HSE06+D3 run on δ-NbNi₃ finished: mean atomic volume = 11 Å^3/atom; vs expt.: volume 12.32 Å³/atom (diffraction)
rev-vdW-DF2 run on anosovite-type tantalum(V) nitride finished: mean atomic volume = 13 Å^3/atom; vs expt.: volume 12.73 Å³/atom (diffraction)
rVV10 run on zircon-type yttrium chromate(V) finished: mean atomic volume = 14 Å^3/atom; vs expt.: volume 13.17 Å³/atom (diffraction)
optB86b-vdW run on L12 CoPt₃ finished: mean atomic volume = 14 Å^3/atom; vs expt.: volume 14.06 Å³/atom (diffraction)
r2SCAN0 run on platinum diarsenide (PtAs₂) [Pa3̄] finished: mean atomic volume = 18 Å^3/atom; vs expt.: volume 17.71 Å³/atom (diffraction)
r2SCAN run on niobium triselenide (NbSe₃) [P2₁/m] finished: mean atomic volume = 23 Å^3/atom; vs expt.: volume 21.39 Å³/atom (diffraction)
r2SCAN run on Dy₄GaSbS₉ [Aea2] finished: mean atomic volume = 22 Å^3/atom; vs expt.: volume 21.73 Å³/atom (293 K, diffraction)
rVV10 run on chalcopyrite copper gallium telluride [I4̄2d] finished: mean atomic volume = 29 Å^3/atom
HSE06 run on Ba3Cr2O8 [R-3m] finished: mean atomic volume = 16 Å^3/atom; vs expt.: volume 15.68 Å³/atom (296 K, diffraction)
MS2 run on SrMn2As2 [P-3m1] finished: mean atomic volume = 23 Å^3/atom
LDA run on antifluorite Rb2S [Fm-3m] finished: mean atomic volume = 35 Å^3/atom; vs expt.: volume 37.31 Å³/atom (diffraction)
HSE06 run on D022 tantalum trialuminide finished: mean atomic volume = 16 Å^3/atom; vs expt.: volume 15.75 Å³/atom (293 K, diffraction)
rVV10 run on omeiite (OsAs₂) [Pnnm] finished: mean atomic volume = 18 Å^3/atom; vs expt.: volume 16.66 Å³/atom (298 K, diffraction)
revPBE run on MnP-type nickel monosilicide [Pnma] finished: mean atomic volume = 12 Å^3/atom; vs expt.: volume 12.10 Å³/atom (diffraction)
r2SCAN+D4 run on bismuth selenoiodide (BiSeI) [Pnma] finished: mean atomic volume = 34 Å^3/atom; vs expt.: volume 32.34 Å³/atom (293 K, diffraction)
HSE06+D3 run on Heusler Pd2HfAl [Fm-3m] finished: mean atomic volume = 16 Å^3/atom
r2SCAN run on diplatinum silicide (Pt₂Si) [I4/mmm] finished: mean atomic volume = 15 Å^3/atom; vs expt.: volume 15.49 Å³/atom (diffraction)
HSE06+D3 run on Ni2In-type MnPtGa finished: mean atomic volume = 15 Å^3/atom; vs expt.: volume 15.08 Å³/atom (diffraction)
LAK run on Laves phase CsBi₂ finished: mean atomic volume = 42 Å^3/atom
revTPSS run on rock salt vanadium monoxide finished: mean atomic volume = 9 Å^3/atom; vs expt.: volume 8.74 Å³/atom (diffraction)
revPBE+D3 run on La₃Se₄ [I4̄3d] finished: mean atomic volume = 26 Å^3/atom; vs expt.: volume 26.56 Å³/atom (diffraction)
optB86b-vdW run on C14 TiMn₂ finished: mean atomic volume = 12 Å^3/atom; vs expt.: volume 13.38 Å³/atom (diffraction)
BEEF-vdW run on La₃CuO₂S₃ [Pnma] finished: mean atomic volume = 20 Å^3/atom; vs expt.: volume 19.20 Å³/atom (diffraction)
SCAN run on TbMnO3 [Pnma] finished: mean atomic volume = 11 Å^3/atom; vs expt.: volume 11.49 Å³/atom (diffraction)